Computed values

Crystal  Symmetry  experiment  Method  Remark  Result
C16H16N6O8  C2  volume 10.09 Å³/atom (295 K, diffraction)  r2SCAN+rVV10  -  average volume per atom 9 A^3/atom
HgAsO3  P-31m, #162  -  r2SCAN  -  mean net atomic charge of Hg from Bader analysis 0.68 e; mean net atomic charge of As from Bader analysis 2.87 e; mean net atomic charge of O from Bader analysis -1.18 e
La6ScAg5  Cmmm, #65  -  r2SCAN  -  interband imaginary permittivity ε″ at 0.5 eV 87; interband imaginary permittivity ε″ at 0.75 eV 67; interband imaginary permittivity ε″ at 1 eV 42; interband imaginary permittivity ε″ at 1.25 eV 28; interband imaginary permittivity ε″ at 1.5 eV 19; interband imaginary permittivity ε″ at 2 eV 14
PbTeO3  P41  -  r2SCAN  -  stiffness coefficient c11 53.5 GPa; stiffness coefficient c12 34.6 GPa; stiffness coefficient c13 19.6 GPa; stiffness coefficient c33 67.4 GPa; stiffness coefficient c44 25.7 GPa; stiffness coefficient c66 34.8 GPa
Co(OH)F  R3m  -  r2SCAN+U+rVV10  -  VB1–VB2 splitting in the spin channel of the VBM 0.00 eV
Sc3IrAl3Ge2  P-62m, #189  -  r2SCAN  metallic, and in good metals electrons carry most of the heat  electronic thermal conductivity κe at room temperature estimated using the Wiedemann-Franz law 17 W/m·K; B/G 1.36; vl 6.24 km/s; transverse speed of sound 3.80 km/s; average acoustic velocity 4.20 km/s; ΘD 482 K; minimum lattice thermal conductivity 1.1 W/m·K
BaGa2UCl8  Pmmm, #47  -  r2SCAN+rVV10  -  energy above the hull (EAH) 132 meV/atom; cohesive energy of the solid 3.95 eV atom⁻¹; theoretical density 3.93 g/cc; E_form (SOC) -1.883 eV atom⁻¹
Y2Rh5Ge2Bi  P4/mbm  -  r2SCAN  -  formation energy from the elements -0.8 eV atom⁻¹